Task: estimate the PBE result for Al8EuSr [Cmmm] (biaxially strained by -3% in the (001) plane).
Answer: average volume per atom 21 A^3/atom

Task: estimate the LDA result for SiGe [Pmma] (biaxially strained by -3% in the (100) plane).
Answer: average volume per atom 20 A^3/atom

Q: What does LDA give for PbSnBi2 [R3m]?
A: The average volume per atom is 31 A^3/atom.

Q: What does LDA give for MnSnCl6 [R3]?
A: The average volume per atom is 23 A^3/atom.

Task: estimate the PET-OMat-S (machine-learned potential) result for MnMgSeTe [Pm] (uniaxially strained by +1% along [001]).
Answer: average volume per atom 23 A^3/atom

Task: estimate the PBEsol result for Al4Ni3 [C2/m].
Answer: average volume per atom 14 A^3/atom

Task: estimate the PET-OMat-S (machine-learned potential) result for MgGeSi2N4 [I-4].
Answer: average volume per atom 12 A^3/atom

Q: What does PET-OMAD-S (machine-learned potential) give for Ga5InNAs5 [P3m1]?
A: The average volume per atom is 22 A^3/atom.

Task: estimate the PET-OMAD-S (machine-learned potential) result for Cu8Ag6PtNi [Pm] (biaxially strained by +1.2% in the (010) plane).
Answer: average volume per atom 14 A^3/atom

Q: What does PET-OMat-S (machine-learned potential) give for Pb4SeTe3 [P4/mmm]?
A: The average volume per atom is 34 A^3/atom.

Q: What does PET-MAD-S 1.6 (machine-learned potential) give for rutile TiO2 (biaxially strained by +1.5% in the (001) plane)?
A: The average volume per atom is 11 A^3/atom.
As measured, unstrained TiO2 (P42/mnm) has a volume of 10.40 Å³/atom (diffraction).

Task: estimate the r2SCAN result for ScNbH2 [Pmmm] (+1.6% uniaxial strain along [100]).
Answer: average volume per atom 12 A^3/atom

Task: estimate the PBEsol result for Hf2ZrC3 [I4/mmm].
Answer: average volume per atom 12 A^3/atom

Task: estimate the SevenNet-l3i5+D3(BJ) (machine-learned potential) result for Cs2GeCl3I3 [R3m].
Answer: average volume per atom 36 A^3/atom

Task: estimate the LDA result for MoZrN2 [P-6m2].
Answer: average volume per atom 11 A^3/atom

Q: What does PBEsol give for half-Heusler PtTiGe (biaxially strained by +1.6% in the (001) plane)?
A: The average volume per atom is 17 A^3/atom.